Calculated properties

compound	symmetry	case	method	result	measured
Fe₃CrO₆ (iron chromium oxide)	Cmc2₁	transition: Curie	r²SCAN+U fit to orders	Weiss constant from a fit to ordered spin states -1072 K	-
PbMn₂O₄ (lead manganese oxide)	Ama2	transition: Néel	r²SCAN+U+rVV10 fit to orders	Weiss constant from a fit to ordered spin states -52 K; width of the magnon spectrum from mapping the energies of magnetic orders onto a spin model 17 meV; magnon speed from a fit to the energies of magnetic configurations 4.5 km/s	-
LiV₂F₆ (lithium vanadium fluoride)	P3̄1c	transition: Curie	r²SCAN+U fit to orders	Weiss constant from a fit to ordered spin states 150 K; width of the magnon spectrum from mapping the energies of magnetic orders onto a spin model 81 meV; spin-wave stiffness D from energy mapping 58 meV Å²	-
MnO (manganese oxide)	Pbca	transition: Néel	r²SCAN+U fit to orders	Weiss constant from a fit to ordered spin states -795 K; width of the magnon spectrum from mapping the energies of magnetic orders onto a spin model 42 meV; magnon speed from a fit to the energies of magnetic configurations 14.8 km/s	MnO (fcc, Fm-3m): Curie-Weiss temperature -610 K
KFeCl₄ (potassium iron chloride)	I4̄	transition: Curie	r²SCAN+U fit to orders	Weiss constant from a fit to ordered spin states 2 K; width of the magnon spectrum from mapping the energies of magnetic orders onto a spin model 0.000 meV; spin-wave stiffness D from energy mapping 1 meV Å²	-
MnWO₄ (manganese tungsten oxide)	F4̄3m	transition: Néel	r²SCAN+U fit to orders	Weiss constant from a fit to ordered spin states -39 K; width of the magnon spectrum from mapping the energies of magnetic orders onto a spin model 3 meV; magnon speed from a fit to the energies of magnetic configurations 1.8 km/s	MnWO4 (monoclinic, P2/c): Curie-Weiss temperature -71 K
K₂MnOF₄	P4/mmm	transition: Néel	r²SCAN+U fit to orders	Weiss constant from a fit to ordered spin states -488 K; width of the magnon spectrum from mapping the energies of magnetic orders onto a spin model 77 meV; magnon speed from a fit to the energies of magnetic configurations 42.5 km/s	-
FeScO₃ (iron scandium oxide)	R3m	transition: Néel	r²SCAN+U fit to orders	Weiss constant from a fit to ordered spin states -1258 K	-
LiCrTcO₄ (lithium chromium technetium oxide)	Imm2	transition: Néel	r²SCAN+U fit to orders	Weiss constant from a fit to ordered spin states -410 K	-
LiCrVO₃ (lithium chromium vanadium oxide)	C2	transition: Néel	r²SCAN+U fit to orders	Weiss constant from a fit to ordered spin states -980 K	-
4H-SrMnO₃	-	transition: Néel	r²SCAN+U fit to orders	Weiss constant from a fit to ordered spin states -301 K; width of the magnon spectrum from mapping the energies of magnetic orders onto a spin model 44 meV; magnon speed from a fit to the energies of magnetic configurations 13.2 km/s	-
BeMn₂O₄ (beryllium manganese oxide)	Pnma	transition: Curie	r²SCAN+U fit to orders	Weiss constant from a fit to ordered spin states -57 K	-
α-Fe₂O₃	R3̄c	transition: Néel	r²SCAN+U+rVV10 fit to orders	Weiss constant from a fit to ordered spin states -1070 K; width of the magnon spectrum from mapping the energies of magnetic orders onto a spin model 112 meV; magnon speed from a fit to the energies of magnetic configurations 33.9 km/s	Curie-Weiss temperature -2940 K (α, from susceptibility well above the Néel temperature)
Cr₂F₅ (chromium fluoride)	C2/c	transition: Néel	r²SCAN+U+rVV10 fit to orders	Weiss constant from a fit to ordered spin states -5 K	Curie-Weiss temperature -95 K (from the magnetic susceptibility)
V₂O₃F	Pc	transition: Curie	PBE+U fit to orders	Weiss constant from a fit to ordered spin states 192 K; width of the magnon spectrum from mapping the energies of magnetic orders onto a spin model 147 meV; spin-wave stiffness D from energy mapping 96 meV Å²	V2O3F (rutile, P42/mnm): Curie-Weiss temperature -70 K
CoFeAlO₄ (cobalt iron aluminum oxide)	Imma	transition: Curie	r²SCAN+U fit to orders	Weiss constant from a fit to ordered spin states 122 K	-
LiFeScS₃ (lithium iron scandium sulfide)	P6₃22	transition: Néel	r²SCAN+rVV10 fit to orders	Weiss constant from a fit to ordered spin states -627 K; width of the magnon spectrum from mapping the energies of magnetic orders onto a spin model 51 meV; magnon speed from a fit to the energies of magnetic configurations 16.0 km/s	-
SrCoI₄ (strontium cobalt iodide)	I4₁/a	transition: Néel	r²SCAN+U+rVV10 fit to orders	Weiss constant from a fit to ordered spin states -17 K	-
FeOF	Pca2₁	transition: Néel	r²SCAN+U fit to orders	Weiss constant from a fit to ordered spin states -1192 K; width of the magnon spectrum from mapping the energies of magnetic orders onto a spin model 87 meV; magnon speed from a fit to the energies of magnetic configurations 23.9 km/s	-
Sr₂MgIrO₆ (strontium magnesium iridium oxide)	I4/m	transition: Néel	r²SCAN fit to orders	Weiss constant from a fit to ordered spin states -462 K; width of the magnon spectrum from mapping the energies of magnetic orders onto a spin model 56 meV; magnon speed from a fit to the energies of magnetic configurations 33.6 km/s	-
LiMn5O6	C222	transition: Curie	r²SCAN+U fit to orders	Weiss constant from a fit to ordered spin states -787 K	-
ilmenite-type MnGeO₃	R3̄	transition: Néel	r²SCAN+U fit to orders	Weiss constant from a fit to ordered spin states -177 K; width of the magnon spectrum from mapping the energies of magnetic orders onto a spin model 15 meV; magnon speed from a fit to the energies of magnetic configurations 5.4 km/s	Curie-Weiss temperature -245 K (by magnetic susceptibility, on a powder)
LiFeF₄ (lithium iron fluoride)	I4₁md	transition: Néel	r²SCAN+U fit to orders	Weiss constant from a fit to ordered spin states -187 K; width of the magnon spectrum from mapping the energies of magnetic orders onto a spin model 17 meV; magnon speed from a fit to the energies of magnetic configurations 5.8 km/s	-
CrVAs2O6	P-31c	transition: Néel	r²SCAN+rVV10 fit to orders	Weiss constant from a fit to ordered spin states -720 K; width of the magnon spectrum from mapping the energies of magnetic orders onto a spin model 184 meV	-